Calculations on an Al substitutional on Sn (AlSn) in HgMn₂Sn (#47) (1 in 8) with PET-OMat-S (machine-learned potential) yield an energy of substitution of -0.6 eV. Calculations on AlGaN₄Sc₂ (#8) with r²SCAN (remark: doubtful: it includes the strain energy of another functional's geometry) yield a ΔEf of -1.4 eV/atom. With HSE06, we obtain for a two-dimensional (2D) nanosheet of BrLiO₄ a theoretical largest energy gap near the Fermi level of 5.502 eV and a theoretical energy gap between occupied and unoccupied states of 5.502 eV. With r2SCAN+D3(BJ), we obtain for As substituting for S (next to 4 Y) in KY2CuS4 (Cmcm) (1 in 16) a theoretical largest energy gap near the Fermi level of 0.963 eV and a theoretical energy gap between occupied and unoccupied states of 0.000 eV. Calculations on a two-dimensional (2D) nanosheet of ordered MoSe₁.₄Te₀.₆ (#8) (2 layers) with PBE+D3(BJ) (remark: doubtful) yield an ionization potential (IP) of 5.4 eV. Calculations on rutile tin dioxide (100) (9.7 Å film) with PBEsol yield an ionization potential (IP) of 8.0 eV. Measurements on SnO2 (P42/mnm) find an ionisation energy of 8.6 eV. Calculations on 2H ε-gallium selenide with PBE+D3(BJ) yield a ΔEf of -0.6 eV/atom. In experiments on it, the formation enthalpy is -159 kJ/mol (298 K). Calculations on a neutral Ga vacancy (site 7 of 7) in InGa7As8 (P1) (32-atom cell) with PBEsol yield a mean radial displacement of the defect's first coordination shell (positive outward) of -0.284 Å and a maximum host-atom displacement Δr_max of 0.445 Å. Calculations on AuGaLi₂ (#216) with LDA yield a density of states N(E) averaged over approximately EF ± 0.2 eV of 0.294 states/eV per atom and an average Fermi velocity of 10.40 10⁵ m/s. Calculations on the (010) surface of α-PbF2 (Pnma) (9.6 Å film) with PBE0@PBE yield a theoretical band gap of 6.3 eV. Experimentally, bulk PbF2 (phase not stated) has a band gap of 5.8 eV (300 K). With PBEsol, we obtain for Sn substituting for Al (site 2 of 2) in InGaAl2O6 (R3) (1 in 8) an energy of substitution of 5.4 eV. Calculations on CoIrNiSi₆ (100) (#107) (3.8 Å film) with PBEsol yield a mean nearest-neighbor separation of 2.300 Å, a film thickness measured between the outermost atomic centers of 2.898 Å and a shortest interatomic contact of 2.257 Å. Calculations on a neutral N-site vacancy (VN) (next to 4 Mo and 2 Ti) in MoN₂Ti (#25) (32-atom cell, from the pure elements) with LDA (remark: doubtful: it includes the strain energy of another functional's geometry) yield a ΔEf of 4.6 eV. Calculations on BiLi₂O₆Sb (#146) with PBE (remark: doubtful) yield a hole conductivity effective mass (directional harmonic mean) of 3.554 m_0. Calculations on Bi substituting for Se (site 1 of 2) in 4Hb-TaSe2 (P63/mmc) (1 in 24) with PET-MAD-S 1.6 (machine-learned potential) (remark: doubtful: it includes the strain energy of another functional's geometry) yield an energy of substitution of 2.1 eV. With optB88-vdW, we obtain for ordered W₀.₅Mo₀.₅O₃ (#6) a theoretical direct band gap of 2.230 eV. With PBEsol, we obtain for Mo substituting for In in InGaO3 (R3c) (12.5% Mo) an a-axis lattice constant of 5.257 Å, a c of 13.79 Å, an avg. dopant–NN distance (6 neighbors) of 2.098 Å and a volume change per atom of 0.024 %. With PBE, we obtain for CN₂Zr₃ (#139) a volume of 12 Å³ per atom. With PBE+D3(BJ), we obtain for a two-dimensional (2D) nanosheet of S₄Se₂Sn₃ (#8) (1 layer) a cleavage energy Ecl of 0.3 J/m2. Calculations on MoNbSe₄ (#59) with PBE+D3(BJ) (remark: doubtful) yield a density of states N(E) averaged over approximately EF ± 0.4 eV of 0.494 states/eV per atom. With r²SCAN, we obtain for Ca2HfZrS6 (R3) (remark: doubtful: it includes the strain energy of another functional's geometry) a ΔEf of -2.0 eV/atom. Calculations on a sheet of HfTe5 (Cmcm) (2 layers) with PET-OMAD-S+D3(BJ) (machine-learned potential) yield a cleavage energy Ecl of 0.6 J/m2. Calculations on a neutral Zr vacancy in HfZrSi2O8 (I-4) (60-atom cell, from the pure elements) with PW91 (remark: doubtful: it includes the strain energy of another functional's geometry) yield a ΔEf of 16.3 eV. Calculations on a two-dimensional (2D) nanosheet of hexagonal gallium telluride (3 layers) with LDA yield a cleavage energy Ecl of 0.2 J/m2. With r²SCAN, we obtain for a neutral S-on-Hg antisite (SHg) (site 2 of 2) in ordered Cd₀.₆Hg₀.₄S (#160) (30-atom cell, from the pure elements) a ΔEf of 2.3 eV. Calculations on As₂Ga₃P (#156) with r²SCAN yield a theoretical largest energy gap near the Fermi level of 1.322 eV and a theoretical energy gap between occupied and unoccupied states of 1.322 eV. Calculations on a two-dimensional (2D) nanosheet of Ge₂Sc₂Se₅ (#164) (2 layers) with LDA yield a theoretical direct band gap of 0.797 eV. Calculations on ordered Mg₀.₅Zn₀.₅O (11-20) (#160) (9.8 Å film) with PBE yield a mean nearest-neighbor separation of 1.945 Å, a film thickness measured between the outermost atomic centers of 8.203 Å and a shortest interatomic contact of 1.868 Å. Calculations on a two-dimensional (2D) nanosheet of Bi₂GeS₂Te₂ (#160) (2 layers) with rVV10 (remark: doubtful) yield a conduction band minimum below the vacuum level of 5.0 eV. Calculations on ordered Sn₀.₅Ge₀.₅S (#26) with rev-vdW-DF2 (remark: doubtful: it includes the strain energy of another functional's geometry) yield a ΔEf of -0.5 eV/atom. Calculations on NaCl-type lithium iodide (110) (10.5 Å film) with PBEsol yield an ionization potential (IP) of 5.7 eV. When LiI (Fm-3m) is measured, the ionisation energy is 7.3 eV (photoemission threshold). Calculations on BaCaO₆Ru₂ (#225) with HSE06 yield a theoretical band gap of 0.0 eV.